Simulation summary

[HSE06 hybrid DFT] Cs2NaCrCl6 [Fm-3m]: computed band-gap energy = 3.85 eV
[an optimally tuned hybrid with spin-orbit coupling] C6Te2F12 [P21/c]: computed band-gap energy = 5.18 eV
[HSE06 hybrid DFT] MgCuAs [Pnma, No. 62]: computed band-gap energy = 0.45 eV
[r2SCANh] LaAsTe [Pnma]: computed band-gap energy = 0.55 eV
[HSE06 hybrid DFT] tetragonal barium peroxide: computed band-gap energy = 3.82 eV
[HSE06 hybrid DFT] GaAl3N4 [Pmn21]: computed band-gap energy = 4.98 eV; vs measured: GaAl3N4 (alloy, P63mc): band gap 5.2 eV (film, doped, 295 K, photoluminescence)
[HSE06 hybrid DFT] rutile-type iron(II) fluoride: computed band-gap energy = 3.68 eV
[HSE06 hybrid DFT] Li3FeF6 [R-3]: computed band-gap energy = 5.17 eV
[HSE06 hybrid DFT] NaLa2RuO6 [P2_1/c, No. 14]: computed band-gap energy = 2.73 eV
[an optimally tuned hybrid with spin-orbit coupling] stannite CuZn2InSe4: computed band-gap energy = 1.73 eV
[r2SCAN+rVV10] BiThTe [P4/nmm]: computed band-gap energy = 0.00 eV
[r2SCAN+rVV10] Ho4Sb3Te [Pmmm, No. 47] (remark: 4f levels left out): computed band-gap energy = 0.00 eV